First-principles data

| formula | space group | theory | bulk modulus K [GPa] | observed |
|---|---|---|---|---|
| hexagonal Y4As2Se3 | P-6m2, No. 187 | PBE | 56 | - |
| monoclinic BiPO5 | Cc, No. 9 | MACE-MPA-0 (machine-learned potential) | 36 | - |
| CaInCo2Al8 | Cmmm | MACE-MPA-0 (machine-learned potential) | 78 | - |
| InTe | P-6m2 | PBE+D3(BJ) | 24 | InTe (I4/mcm): bulk modulus 28.7 GPa (high-pressure diffraction) |
| tetragonal TiHfSrBaO6 | P4/mmm, No. 123 | MACE-MPA-0+D3(BJ) (machine-learned potential) | 171 | - |
| rhombohedral Cd4CsP3 | R-3m, No. 166 | LDA | 57 | - |
| orthorhombic AlCoMoTi | Pmmm, No. 47 | PET-OMat-S (machine-learned potential) | 163 | - |
| Al5NP4 | Imm2 | PBE | 92 | - |